Computed values

| crystal | space group | theory | remark | E_form [eV per atom] | experiment |
|---|---|---|---|---|---|
| Ni₃In₂Bi | P6̄m2 | revTPSS | doubtful: it includes the strain energy of another functional's geometry | -0.10 | - |
| Au3Li | Pm-3m | GGA-PBEsol | - | -0.36 | - |
| InB₃P₂Sb₂ | P4̄m2 | PET-OMat-S (machine-learned potential) | - | 0.23 | - |
| AuCoO₂ | P6₃/mmc | GGA-PBEsol | - | -0.78 | - |
| MgHfF₆ | R3̄ | RPA@r2SCAN | doubtful: it includes the strain energy of another functional's geometry | -3.91 | - |
| Ga₃AlN₂P₂ | P3m1 | GGA-PBEsol | - | -0.31 | - |
| YPdAuAg | I4̄m2 | HSE | doubtful: it includes the strain energy of another functional's geometry | -0.68 | - |
| Ta₂Cu₃IrAl₂ | P4mm | MACE-MPA-0 (machine-learned potential) | - | -0.28 | - |
| CaScPO | Pmma | GGA-PBEsol | - | -2.18 | - |
| Rb₂Ra₂SO₂ | C2/m | r²SCAN | - | -1.85 | - |
| YTiWIr₂ | I4̄m2 | MS-B86bl | - | -0.58 | - |
| BTe | R3̄m | HSE06+D3(BJ) | doubtful: it includes the strain energy of another functional's geometry | 0.14 | - |
| Cs2RbRhF6 | R-3 | SevenNet-0 (machine-learned potential) | - | -2.36 | - |
| Li₂AgBiS₄ | I4̄2m | GGA-PBEsol | - | -0.51 | - |
| ScCu₄Ga | Cmmm | vdW-DF2 | doubtful: it includes the strain energy of another functional's geometry | -0.09 | - |
| CoRh | Amm2 | HSE | doubtful | -0.18 | - |
| ScTaGa | P4/nmm | SevenNet-l3i5 (machine-learned potential) | - | -0.28 | - |
| YHTe₂ | P2₁/m | rVV10 | - | -0.77 | - |
| Ag₄Zn₂Ge | Cmmm | r2SCAN+SOC | doubtful: it includes the strain energy of another functional's geometry | 0.09 | - |
| Ag₂HgSnSe₂Te₂ | Fmm2 | HSE | doubtful: it includes the strain energy of another functional's geometry | -0.28 | - |
| titanium triselenide (TiSe₃) | P2₁/m | TM | doubtful: it includes the strain energy of another functional's geometry | -0.91 | - |
| CaYNi₂ | P4/mmm | RPA@r2SCAN | - | -0.14 | - |
| HfTi₂Si₆ | C222 | GGA-PBEsol | - | -0.62 | - |
| hafnium silicate (HfSiO₄) | I4̄m2 | rMS-RPBEl | - | -2.99 | HfSiO4 (I41/amd): formation enthalpy = -2050 kJ/mol (powder, 298 K, drop solution calorimetry) |
| CoPdZn₁₀ | C2/m | PET-OMat-S (machine-learned potential) | - | -0.13 | - |
| W₂TiCuAl₈ | P312 | MACE-MPA-0 (machine-learned potential) | - | -0.14 | - |
| Ga₃Al₂PSb₄ | R3m | r²SCAN | - | -0.25 | - |
| MgAgP | P4/nmm | HSE | doubtful: it includes the strain energy of another functional's geometry | -0.33 | - |
| CaPtSn₂Si | I4mm | PET-OMat-S (machine-learned potential) | - | -0.53 | - |
| CuInSn₂O₆ | R3 | GGA-PBEsol | - | -1.41 | - |
| ScIrCu₆ | Fm3̄m | r²SCAN | - | -0.03 | - |
| Hf₂SnGeO₈ | C222 | GGA-PBEsol | - | -2.55 | - |